Calculated properties

Crystal  Symmetry  System  Theory  Remark  Result  expt.
rhombohedral Lu₂TeS  R3m, #160  -  HISS  doubtful: the average over energy may be far from the value at the Fermi level itself, and can even change the other way  average DOS within approximately ±0.2 eV of the Fermi level 0.135 states/eV per atom  -
Sc3AlN4  Pm-3m  -2.25% uniaxial strain along [001], other dimensions held  vdW-DF-C09  -  calculated bandgap 0.20 eV  -
orthorhombic Ba₂CuO₃  Immm, #71  under uniaxial strain of +1% in the [001] direction  DFT-r2SCAN  -  frequency of the lowest Γ-point optical mode (negative values denote imaginary frequencies) 88.33 cm-1  -
Ag3InGa2Te6  C2  -  DFT-PBEsol  -  volume 30.9 Å³ per atom  -
tetragonal Ag₂CaSnS₄  I4̄2m, #121  -  DFT-PBEsol  doubtful  average ε∞ 6.870; direction-averaged n(0) 2.621  -
monoclinic W₇Cu  C2/m, #12  -  DFT-PBEsol  without LO-TO splitting  highest Γ-point phonon frequency 221 cm-1  -
trigonal HfTaN₂  P3̄m1, #164  -  DFT (LDA)  -  volume 10.8 Å³ per atom  -
wurtzite ZnTe  -  +1.2% shear, axes [112̄0] and [0001]  DFT-HSE06  -  calculated bandgap 2.26 eV  ZnTe (P63mc): band gap = 2.3 eV (nanostructure, micro-photoluminescence of single nanowires at room temperature)
tetragonal Ti₂Ru₃AgAl₂  P4/mmm, #123  -  DFT-PBEsol  -  volume 14.2 Å³ per atom  -
tetragonal TiNi₂Si₂  I4/mmm, #139  -  DFT-HSE06  -  frequency of the lowest Γ-point optical mode (negative values denote imaginary frequencies) 150.9 cm-1  -
tetragonal TaIr₄Al₅  P4/mmm, #123  -  DFT-HSE06  -  average DOS within approximately ±0.2 eV of the Fermi level 0.146 states/eV per atom  -
monoclinic ZrW₂SSe₅  Cm, #8  -  rVV10  -  volume 22.7 Å³ per atom  -